compound, symmetry, theory, remark, calculated E_gap [eV], experiment
monoclinic TaSb3O8, Pc, HSE06, -, 3.5, -
Ga4As3N, P-43m, HSE06, -, 0.0, -
CsNd(SeO3)2, C2/c, HSE06, 4f levels left out, 5.4, -
monoclinic Ba2Cu2SbO6, C2/m, HSE06, -, 0.0, -
NbMnPt2, P4/mmm, r2SCAN, -, 0.0, -
trigonal sodium calcium plutonium bromide (NaCaPuBr6), P-31c, HSE06, -, 3.5, -
monoclinic strontium tin nitride (Sr3Sn2N2), P21/m, r2SCAN+rVV10, -, 0.0, -
trigonal Sn2Sb2Te5, P-3m1, HSE06, -, 0.4, -
cubic intermetallic ScFe4In, F-43m, r2SCAN, -, 0.0, -
ScZrPdCu, F-43m, r2SCAN, -, 0.0, -
orthorhombic Tl2PuI2Br4, Immm, HSE06, -, 1.6, -
monoclinic lithium chromium vanadium selenide (Li2CrVSe4), P2/m, HSE06, -, 0.9, -
orthorhombic TaCu3Po2Se2, Cmm2, HSE06, -, 1.5, -
hexagonal cobalt ditelluride, P63mc, HSE06, -, 0.0, "CoTe2 (Pnnm): band gap = 0 eV (a metal, no gap)"
Co2(SO4)3, R-3c, HSE06, -, 2.2, -
VRuAu, P4/nmm, r2SCAN, -, 0.0, -
C10H12F2O2S, P21, HSE06, -, 4.6, -
SrS2, I4/mcm, HSE06, -, 2.4, "SrS2 (C2/c): band gap = 2.47 eV (nanostructure, diffuse reflectance)"
triclinic C15H18N4, P-1, r2SCAN+rVV10, -, 3.5, -
rhombohedral potassium gallium aluminum fluoride (K2GaAlF6), R-3, r2SCAN, -, 4.8, -
tetragonal copper mercury fluoride (CuHgF4), I4/mcm, r2SCAN+U, -, 2.5, -
orthorhombic cesium uranium tungsten oxide (CsUWO6), Imma, HSE06, -, 2.5, -
tetragonal cesium potassium rhodium oxide (CsK2RhO4), I-42m, HSE06, -, 2.5, -
hexagonal KAlGeO4, P63, r2SCAN, -, 4.5, -
hexagonal TiVCAs, P-6m2, r2SCAN, -, 0.0, -
tetragonal lithium yttrium neptunium fluoride (Li2YNpF8), I-4, r2SCAN, -, 2.0, -
rhombohedral scandium bismuth phosphide (Sc2BiP), R-3m, HSE06, -, 0.0, -
orthorhombic strontium indium rhodium oxide (Sr2InRhO5), Cmc21, HSE06, -, 2.8, -
Sr4SbBr5, Immm, r2SCAN+rVV10, -, 1.7, -
monoclinic neptunium tin chloride (Np2SnCl8), C2/m, r2SCAN+rVV10, -, 1.7, -
triclinic C12H11NO3S2, P-1, r2SCAN+rVV10, -, 1.1, -
monoclinic Ca2Tc2CP2, C2/m, HSE06, -, 0.0, -